Simulation summary

Task: estimate the DFT-HSE06 result for CdHgZn4Se6 (P3m1).
Answer: volume 25.1 Å³ per atom

Q: What does DFT-PBEsol give for low quartz (SiO2)?
A: The calculated smallest direct gap is 5.991 eV.
When SiO2 (P42/mnm) is measured, the optical gap is 8.75 eV (single crystal, 290 K, optical absorption threshold).

Q: What does PBEsol+DMFT give for Mg5TiSn2 (C222, orthorhombic) (at the lattice parameters of Mg5TiAl2)?
A: The calculated band gap is 0.00 eV.

Task: estimate the DFT-r2SCAN result for HfZrTi2N4 (Pmm2, orthorhombic).
Answer: density of states within about 0.2 eV of the Fermi level 0.281 states/eV per atom

Q: What does PET-OMat-S (machine-learned potential) give for CuSbSe (Pmn2_1, orthorhombic) (remark: without LO-TO splitting)?
A: The top optical phonon is 188 cm⁻¹.

Q: What does Buckingham (force field) give for brookite TiO2 (Pbca) (+1.6% uniaxial strain along [001], other dimensions held)?
A: The energy relative to the unstrained cell is 2.688 meV/atom and the uniaxial stress, positive in tension is 5.044 GPa.

Q: What does optB88-vdW give for Zr2Zn2Ag2InAl (P-4m2, tetragonal) (remark: doubtful: it includes the strain energy of another functional's geometry)?
A: The energy of formation is -0.15 eV per atom.

Task: estimate the DFT-r2SCAN result for Zn2Ge2P2SbAs (P1, triclinic) (+0.8% (001) biaxial strain).
Answer: calculated smallest direct gap 0.734 eV

Q: What does DFT-r2SCAN give for A15 V3Ga (Pm-3n)?
A: The lattice constant a is 4.754 Å, the density is 6.881 g/cm³, the mean distance to the nearest neighbour is 2.447 Å, the shortest distance from V to its first shell of neighbours is 2.377 Å and the longest distance from V to its first shell of neighbours is 2.911 Å.
When V3Ga (Pm-3n) is measured, a = 4.816 Å (A15) and the density is 6.64 g/cm³ (x-ray lattice parameters).

Q: What does DFT-HSE06 give for wulfenite (PbMoO4) (I4_1/a, tetragonal) (3 GPa)?
A: The calculated band gap is 3.51 eV.

Q: What does LDA (VWN) give for LaAg2 (I4/mmm, tetragonal)?
A: The density of states within about 0.2 eV of the Fermi level is 0.666 states/eV per atom and the mean Fermi velocity is 4.788 10⁵ m/s.

Q: What does PET-OMat-S (machine-learned potential) give for Ta3Ge5As (C2)?
A: The shear modulus (Hill average) is 83.07 GPa, the Young's modulus (Hill average) is 210.2 GPa, the highest zone-centre vibration of the computed cell is 236.1 cm⁻¹, the energy of mixing from TaGe2 and TaAs2 in the P6222 structure is 1.200 meV/atom, the Poisson's ratio (Hill average) is 0.265 and the longitudinal speed of sound in a polycrystal is 4.878 km/s.

Task: estimate the PET-OMAD-S+D3(BJ) (machine-learned potential) result for Be2Hg4TeSe5 (Cm, monoclinic) (remark: without LO-TO splitting).
Answer: top optical phonon 515 cm⁻¹

Task: estimate the DFT-PBEsol result for Hf4PtZn (P4/mmm, tetragonal).
Answer: volume 18.9 Å³ per atom

Q: What does DFT-r2SCAN give for LaRhGa (Amm2, orthorhombic)?
A: The density of states within about 0.4 eV of the Fermi level is 0.661 states/eV per atom, the Drude plasma energy (mean over directions) is 4.582 eV and the resistivity times mean free path, ρλ (mean over directions) is 12.48 10⁻¹⁶ Ω m².

Task: estimate the PBEsol+SOC result for full-Heusler Co2FeAl.
Answer: net moment 1.23 μB per atom
In experiments on it, the saturation moment per atom is 1.38 μB.

Q: What does LAK give for YNiAl2 (P4/mmm, tetragonal)?
A: The density of states within about 0.4 eV of the Fermi level is 0.632 states/eV per atom.

Task: estimate the r²SCAN+SOC result for LaW2Si2C (P4/mmm, tetragonal).
Answer: calculated band gap 0.00 eV

Q: What does r²SCANh give for alpha-AgAlO2?
A: The calculated band gap is 2.63 eV.
Measurements on it find a band gap of 3.2 eV (3-layer polytype, powder, diffuse reflectance).

Task: estimate the PET-OMat-S (machine-learned potential) result for Ti2NbSi2 (P4/mbm, tetragonal).
Answer: volume 15.6 Å³ per atom

Task: estimate the DFT-r2SCAN result for BaMgCu2P2 (P-3m1, trigonal) (+0.5% (11-20) biaxial strain).
Answer: volume 18.9 Å³ per atom

Q: What does DFT-r2SCAN give for EuCa3Zn2 (P4mm, tetragonal)?
A: The elastic constant C13 is 15.59 GPa, the elastic constant C33 is 40.31 GPa, the elastic constant C44 is 18.05 GPa, the largest spin moment on one atom is 6.995 μB, the Poisson's ratio (Hill average) is 0.215 and the longitudinal speed of sound in a polycrystal is 3.662 km/s.

Task: estimate the DFT-r2SCAN result for Ba6TiO8 (Fm-3m, cubic).
Answer: mean electron mass 0.65 electron masses

Q: What does DFT-HSE06 give for B5N3PAs (Imm2)?
A: The calculated smallest direct gap is 1.309 eV.

Task: estimate the DFT-HSE06 result for Ca2FeCo3Si4 (C222).
Answer: density of states within about 0.4 eV of the Fermi level 0.287 states/eV per atom, highest zone-centre vibration of the computed cell 429.2 cm⁻¹ and energy of mixing from CaFe2Si2 and CaCo2Si2 in the I4/mmm structure 87.44 meV/atom

Task: estimate the rVV10 result for ReTiMoS6 (P3m1).
Answer: elastic constant C33 59.01 GPa, elastic constant C44 15.59 GPa, largest spin moment on one atom 0.279 μB and Poisson's ratio (Hill average) 0.292

Task: estimate the DFT-HSE06 result for Sr2Zn2Al (Immm, orthorhombic).
Answer: energy of formation -0.22 eV per atom

Q: What does DFT-HSE06 give for Ba2Cd3AgGe4 (C222, orthorhombic) (remark: doubtful)?
A: The density of states within about 0.2 eV of the Fermi level is 0.171 states/eV per atom.

Task: estimate the DFT-HSE06 result for Zr3Se4Te2 (P-3m1, trigonal) (at the lattice parameters of Sn3Se4Te2).
Answer: calculated band gap 0.28 eV

Task: estimate the DFT (LDA) result for BaScZn4 (Pmmm, orthorhombic) (remark: without LO-TO splitting).
Answer: top optical phonon 258 cm⁻¹

Q: What does CAM-B3LYP give for BaBeGeO4 (Cm, monoclinic) (at the lattice parameters of BaBeSiO4)?
A: The calculated smallest direct gap is 9.073 eV.

Task: estimate the DFT-PBEsol result for TaTiMo10 (C2/m).
Answer: longitudinal speed of sound in a polycrystal 6.195 km/s, transverse speed of sound in a polycrystal 3.231 km/s and elastic Debye temperature 432.0 K